With LDA, we obtain for h-BN (P63/mmc) (+2.4% isotropic strain within the (0001) plane) an atomic volume of 8.9 Å3/atom. Measurements on unstrained BN (P63/mmc) find a volume of 9.04 Å³/atom (diffraction).

With MACE-MPA-0 (machine-learned potential), we obtain for cubic AgMoO3 (Pm-3m) an atomic volume of 12.7 Å3/atom.

With GGA-PBE, we obtain for tetragonal As4MnSnZr10 (I422) an atomic volume of 19.9 Å3/atom.

With GGA-PBEsol, we obtain for L12 AuPd3 an atomic volume of 15.1 Å3/atom.

Calculations on AuTlO2 (P63/mmc) with SevenNet-0 (machine-learned potential) yield an atomic volume of 17.2 Å3/atom.

With LDA, we obtain for hexagonal MoSSe (P-6m2) (at a pressure of 2 GPa) an atomic volume of 17.6 Å3/atom.

With GGA-PBE, we obtain for hexagonal AsCaCo6Sb3 (P-6m2) an atomic volume of 15.4 Å3/atom.

With GGA-PBEsol, we obtain for trigonal P3SSe2 (P-3m1) an atomic volume of 17.4 Å3/atom.

Calculations on monoclinic La2LiO6Ru (P21/c) (-1.5% isotropic strain within the (100) plane) with GGA-PBE (remark: not the ground state) yield an atomic volume of 12.4 Å3/atom. Measurements on unstrained La2LiO6Ru (P21/c) find a volume of 12.20 Å³/atom (diffraction).

With WC, we obtain for PtAs2 (Pa-3) an atomic volume of 18.2 Å3/atom. Experiment gives PtAs2 (Pa-3) a volume of 17.70 Å³/atom (diffraction).

With r²SCAN, we obtain for triclinic Ge2Mg3N8Si2Zn (P1) an atomic volume of 11.1 Å3/atom.

Calculations on Ir3Ni3Cd8 (C2/m) with SevenNet-0 (machine-learned potential) yield an atomic volume of 17.7 Å3/atom.